With PBEsol, we obtain for CoSbO4 (space group I-4m2) (+1.6% biaxial strain in the (100) plane) (remark: doubtful) a net spin moment of 0.17 Bohr magnetons per atom. With PBEsol, we obtain for the molybdenum iron germanide MoFe3Ge4 (space group R3, rhombohedral) (remark: doubtful) a net spin moment of 0.49 Bohr magnetons per atom. As measured, Fe0.5Pd0.5 (alloy, Fm-3m) at ambient pressure has a saturation moment per atom of 1.586 μB. Calculations on FePd intermetallic (space group Pm-3m, cubic) (external pressure of 4.5 GPa) with LDA (remark: not the ground state) yield a net spin moment of 1.64 Bohr magnetons per atom. Calculations on CoPd3B2 (space group Fmm2) with optB86b-vdW yield a net spin moment of 0.17 Bohr magnetons per atom.